compound & symmetry & case & functional & result & experimental value \\
\hline
BeBrCl & Ima2, #46 & uniaxial strain ε = +2% along [001] & DFT (LDA) & computed electronic band gap 5.49 eV & - \\
TaMoS$_3$Se & P3m1, #156 & biaxially strained by +0.8% in the (0001) plane & DFT (LDA) & density of electronic states g(E) within roughly 0.2 eV on either side of the Fermi level 0.420 states/eV per atom & - \\
HfB$_2$ & P6/mmm, #191 & cell parameters taken from AlB$_2$ & DFT-PBEsol & elastic stiffness constant C$_{33}$ 743.7 GPa; elastic stiffness constant C$_{44}$ 421.1 GPa; Poisson's ratio ν$_H$ in the Hill approximation 0.181; longitudinal sound speed in the polycrystalline material 8.407 km s⁻¹; transverse wave speed c$_T$ in a polycrystalline solid 5.249 km s⁻¹; θ$_D$^el 844.9 K & unstrained HfB2 (P6/mmm): Poisson's ratio = 0.12 (298 K), Debye temperature = 550 K \\
Ni$_2$InBi & Pmn2$_1$, #31 & uniaxial strain ε = +1.2% along [010] & PET-OMat-S (machine-learned potential) & atomic volume 17.8 Å³/atom & - \\
NbTaC$_2$ & P4/mmm, #123 & - & PET-OMat-S (machine-learned potential) & E$_f$ -0.58 eV/atom & - \\
MgCu2-type SrAl$_2$ & Fd$\bar{3}$m, #227 & - & optB88-vdW & atomic volume 23.8 Å³/atom & - \\
Sr$_2$BN$_2$Cl & R$\bar{3}$m, #166 & - & PET-OMAD-S (machine-learned potential) & G$_H$ 15.15 GPa; Young's modulus (Voigt–Reuss–Hill average) 41.22 GPa; elastic stiffness constant C$_{11}$ 85.21 GPa; elastic stiffness constant C$_{12}$ 38.61 GPa; elastic stiffness constant C$_{13}$ 30.94 GPa; elastic stiffness constant C$_{33}$ 74.01 GPa & - \\
Hf$_4$SSe$_7$ & P3m1, #156 & biaxially strained by -1% in the (0001) plane & DFT (r2SCAN) & computed minimum direct band gap 1.492 eV & - \\
ZrHf3Si4 & Pm & at 2 GPa & DFT (r2SCAN) & a 5.224 Å; unit-cell edge length b 3.760 Å; c-axis lattice parameter 6.868 Å; density ρ 9.096 g/cc; avg. NN distance r$_{NN}$ 2.570 Å & - \\
Mn$_3$FeP$_4$ & Pm, #6 & - & DFT-PBE & computed electronic band gap 0.00 eV & - \\
GaS & Fm$\bar{3}$m, #225 & - & PBE+D3(BJ) & atomic volume 17.6 Å³/atom & GaS (P63/mmc): volume = 21.57 Å³/atom (diffraction) \\
BaFe$_2$HfO$_6$ & R3, #146 & biaxially strained by +2% in the (10$\bar{1}$0) plane & SevenNet-l3i5 (machine-learned potential) & E$_{strained}$ − E$_{unstrained}$ 5.256 meV atom⁻¹; average of the two in-plane principal stresses (tension taken as positive) 2.906 GPa & - \\